Computed values

compound; symmetry; system; method; mean atomic volume [Å³ per atom]; experiment
SrRuGa; P4/nmm; -; DFT-HSE06; 24.2; -
rhombohedral divanadium trisulfide; R-3c, No. 167; at 4 GPa; DFT-r2SCAN; 15.1; -
Hf2PtS4Se2; P3m1; -; r2SCAN+D3(BJ); 22.1; -
tetragonal Nb3Ni2; I4/mmm, No. 139; -; optB88-vdW; 15.4; -
6H-cadmium diiodide; P3m1, No. 156; -; rVV10; 36.6; CdI2 (R-3m): volume 35.47 Å³/atom (diffraction)
tetragonal Pd2CuZn5; I4/mmm, No. 139; -; vdW-DF-cx; 13.4; -
KTlBr2; P4/mmm; -; PET-OMAD-S (machine-learned potential); 35.1; -
tetragonal ordered Ga0.2Al0.8P0.4As0.6; I-4m2, No. 119; -; GFN1-xTB (tight binding); 21.8; -